First-principles data

crystal; symmetry; system; functional; remark; result; measured
Pb₄CdTe₅; I4/m, #87; (110) face, 7.1 Å thick film; r²SCAN; -; "average nearest-neighbor distance 2.944 Å; distance between the top and bottom atomic planes of the slab 5.255 Å; shortest interatomic distance 2.800 Å"; -
Ta₂Nb₂AsP₃; C2, #5; titanium replacing tantalum (Ti_Ta) (site 2 of 2), substituted fraction x = 1/8; GGA-PBE; doubtful: it includes the strain energy of another functional's geometry; substitution energy -0.22 eV; -
LiBaBi; P-6m2; -; GGA-PBEsol; -; V/N 32.6 A^3/atom; -
cubic diamond (C); -; neutral native carbon interstitial (Cᵢ), 54-atom supercell; PBE0; -; "theoretical maximum bandgap in the neighbourhood of the Fermi energy 2.603 eV; theoretical energy gap between occupied and unoccupied states 2.603 eV; M_tot per cell 2 Bohr magnetons; max. atomic spin moment ms 0.257 Bohr magnetons"; undoped C (diamond, Fd-3m): band gap 5.5 eV
CsPbBrCl₂; P4/mmm, #123; -; r²SCAN+D3(BJ); doubtful: the cell and its end members may not have kept one structure; mixing enthalpy with respect to Pm3̄m CsPbCl₃ and Pm3̄m CsPbBr₃ 1.801 meV/atom; -
InGa3As4; P-43m; -; GGA-PBEsol; doubtful: the gap is so narrow that the bands may be inverted; conduction-band effective mass 0.02 m_e; -
CsK₄; C2/m, #12; (010) face, 14.7 Å thick film; r²SCAN; doubtful; DOS(EF) 0.779 states/eV per atom; -
Fe₉CoPt₂; P2/m, #10; -; r²SCAN; -; "a-axis lattice constant 5.075 Å; b 4.146 Å; cell parameter along the c axis 7.149 Å"; -